Computed values

Q: What does PBE give for RuCo [C2/m, monoclinic] ([010] axis strained uniaxially by +0.75%)?
A: The longest Co bond length in the first coordination shell is 2.667 Å and the mean strain normal to the load axis is -0.212 %.

Task: estimate the PBE result for Zr2CdP2 [P4mm, tetragonal] (at 10 gigapascals).
Answer: average DOS within approximately ±0.2 eV of the Fermi level 0.585 states/eV per atom

Q: What does PBE+D3(BJ) give for Sb2Te3 [Pnma, orthorhombic] (+1% (100) biaxial strain)?
A: The atomic volume is 32 Å3/atom.
In experiments on unstrained Sb2Te3 (R-3m), the volume is 31.24 Å³/atom (diffraction).

Task: estimate the r2SCAN result for VSiC2 [P63mc, hexagonal] ([1-100] axis strained uniaxially by -2.25%).
Answer: atomic volume 11 Å3/atom

Task: estimate the Stillinger-Weber (force field) result for Cd3ZnSe4 [P3m1, trigonal].
Answer: atomic volume 26 Å3/atom

Q: What does PET-OMAD-S (machine-learned potential) give for zinc-blende BeSe [F-43m, cubic] ([110] axis strained uniaxially by +2%)?
A: The atomic volume is 17 Å3/atom.

Task: estimate the PBE result for Hg2ZnTe3 [Imm2, orthorhombic] ([100] axis strained uniaxially by -1.5%).
Answer: strain energy per atom 1.043 meV/atom and stress along the uniaxial loading direction (positive for tension) -0.635 GPa

Task: estimate the r2SCAN result for Ca4SbBiO [I4mm, tetragonal].
Answer: minimum optical phonon frequency ω_min at the Γ point (imaginary modes negative) 70.46 cm-1

Q: What does PBEsol give for HfTi3O8 [Cmmm, orthorhombic] (-0.5% (001) biaxial strain)?
A: The minimum optical phonon frequency ω_min at the Γ point (imaginary modes negative) is -70.62 cm-1, the orientationally averaged electronic relative permittivity ε_r,∞ is 7.046 and the directionally averaged long-wavelength refractive index is 2.654.

Task: estimate the r2SCAN+rVV10 result for Heusler MnPd2Sb [Fm-3m, cubic] ([001] axis strained uniaxially by +1.6%).
Answer: magnetic moment per atom 1.1 μB/atom
In experiments on unstrained MnPd2Sb (Fm-3m), the saturation moment per atom is 1.1 μB (powder).

Task: estimate the r2SCAN result for CoPd3Ni2Si3 [P3m1, trigonal].
Answer: average DOS within approximately ±0.2 eV of the Fermi level 0.394 states/eV per atom

Q: What does r2SCAN give for TiSi [Cmmm, orthorhombic] (+3% (001) biaxial strain)?
A: The average DOS within approximately ±0.2 eV of the Fermi level is 0.571 states/eV per atom and the ⟨σ_∥⟩ (tension positive) is 5.664 GPa.